DFT results

Formula, Space group, Case, Theory, Remark, Result, experimental value
tetragonal LaGeTaO₆, P4₂nm, -, LDA, doubtful: it includes the strain energy of another functional's geometry, formation energy -2.85 eV per atom, -
orthorhombic YIn₃AlN₅, Imm2, lattice fixed to that of ScIn₃AlN₅, HSE06, -, calculated band gap 1.47 eV, -
trigonal ordered BiSeI₀.₅Cl₀.₅, P3m1, -, rev-vdW-DF2, -, calculated smallest direct gap 0.940 eV, -
hexagonal Zr₃Ti₃Sn₂Pb, P6̄2m, -, PET-OMat-S (machine-learned potential), -, elastic constant C44 65.29 GPa; Poisson's ratio (Hill average) 0.311; longitudinal speed of sound in a polycrystal 4.745 km/s; transverse speed of sound in a polycrystal 2.483 km/s; elastic Debye temperature 298.0 K, -
tetragonal BiTe (bismuth monotelluride), P4/mmm, -, PBEsol, -, density of states within about 0.4 eV of the Fermi level 0.482 states/eV per atom; energy relative to the rocksalt structure 0.89 meV/atom, -
monoclinic ordered Cd₂Ge₀.₅Si₀.₅O₄, P2/m, "+2.4% equibiaxial strain in (010), other strain components zero", PBE0-1/3, -, calculated smallest direct gap 3.510 eV, -
C12H4N2O2, P-1, -, SG4, doubtful: the gap is so narrow that the bands may be inverted, hole mass (harmonic mean over directions) 3.285 m_e, -
Li2AgF3, P-3m1, -, LAK, doubtful: the cell isn't fully relaxed, hole mass (harmonic mean over directions) 2.939 m_e; median energy of the optical transitions 10.74 eV, -
hexagonal InB₂As₃, P6₃mc, -, r2SCAN, -, volume 18.4 Å³ per atom, -
Zn6SSe2Te3, Aem2, -, r²SCAN+rVV10+SOC, doubtful: it includes the strain energy of another functional's geometry, energy relative to the Pmm2 order -1.039 meV/atom, -
orthorhombic VCu₅, Cmmm, -, PBEsol+DMFT, -, largest lasting moment of a d shell in the paramagnet 2.661 μB; largest instantaneous moment of a d shell 3.035 μB, -
monoclinic Zr₈MnNi, C2/m, +1.5% [010] uniaxial strain, PET-OMat-S (machine-learned potential), -, "energy relative to the unstrained cell 1.390 meV/atom; uniaxial stress, positive in tension 1.436 GPa", -
trigonal Cu₂ZnO₃, P3̄m1, -, SCAN, doubtful: it includes the strain energy of another functional's geometry, formation energy -0.89 eV per atom, -
monoclinic InGaAlTe₃, Cm, -, optB88-vdW, -, calculated smallest direct gap 1.221 eV, -
monoclinic ordered ZnSiAs₁.₅Sb₀.₅, C2, -, HSE06, -, electron effective mass 0.16 electron masses, -
stannite Cu2MnSnS4, I-42m, +0.5% uniaxial strain along [001], PBEsol, -, magnetic moment 0.60 μB per atom, "unstrained Cu2MnSnS4 (I-42m): saturation moment per atom 0.5875 μB (in a saturating field, 1.4 K, vibrating-sample magnetometry)"
NiSi, C2, -, AM05, doubtful: it includes the strain energy of another functional's geometry, energy relative to the Pmmn order 173.8 meV/atom, -
trigonal Co₂Mg₃, P3̄m1, lattice fixed to that of Co₂In₃, r2SCAN, -, magnetic moment 0.59 μB per atom, -
hexagonal MgSnB₄, P6/mmm, -, PET-MAD-S 1.6 (machine-learned potential), -, volume 10.9 Å³ per atom, -
monoclinic TaTi₂Se₆, C2/m, (001)-plane biaxial strain: -2.4%, HSEsol, -, calculated band gap 0.00 eV, -
Rb2PdSSe, C2/m, C2/m order with 50% unlike pairs, r2SCAN, doubtful, electron effective mass 0.73 electron masses, -
monoclinic ordered TaSe₀.₂₅S₂.₇₅, Pm, (010)-plane biaxial strain: -1%, rev-vdW-DF2, -, volume 18.6 Å³ per atom, -
B2 CoFe, Pm-3m, +1.5% biaxial strain in the (110) plane, HSE06, -, density of states within about 0.2 eV of the Fermi level 0.156 states/eV per atom; spin polarisation near the Fermi level 49.73 %; largest spin moment on one atom 3.309 μB, "unstrained CoFe (ordered CsCl type, Pm-3m): ordered moment 3.05 μB (for Fe, approximate)"
tetragonal ZrTi₂Si₃, I4/mmm, lattice fixed to that of ZrPd₂Si₃, r2SCAN, -, density of states within about 0.4 eV of the Fermi level 0.645 states/eV per atom, -
orthorhombic ordered CdS₀.₂₅Se₀.₅Te₀.₂₅, Amm2, at 8 gigapascals, PET-OMAD-S (machine-learned potential), -, volume 25.2 Å³ per atom, -
TiRhCoGe, R3m, -0.8% biaxial strain in the (0001) plane, PBEsol, doubtful: the gap is so narrow that the bands may be inverted, electron effective mass 0.61 electron masses, -
tetragonal Co₃Rh₅, P4/mmm, -, r2SCAN, doubtful, volume 13.0 Å³ per atom, -
Ru5Mn3, I4/mmm, -, r2SCAN, not the ground state; doubtful, transverse speed of sound in a polycrystal 2.808 km/s; elastic Debye temperature 391.4 K, -
Hf2AlO5, Cmcm, on the lattice of Ti2AlO5, HSE06, -, density of states within about 0.4 eV of the Fermi level 0.088 states/eV per atom, -
triclinic NaC₉H₇O₇, P1̄, -1% [001] uniaxial strain, r²SCAN+D3(BJ), -, static dielectric constant 4.4, -
trigonal Ru₃Ir, P3m1, (0001)-plane biaxial strain: -2.4%, PBEsol, -, volume 13.0 Å³ per atom, -
Ga2Al2As3Sb, P3m1, -, HISS, -, calculated smallest direct gap 0.977 eV; hole mass (harmonic mean over directions) 0.208 m_e; shear modulus (Hill average) 45.64 GPa; Young's modulus (Hill average) 113.5 GPa; elastic constant C11 140.4 GPa; elastic constant C12 46.62 GPa, -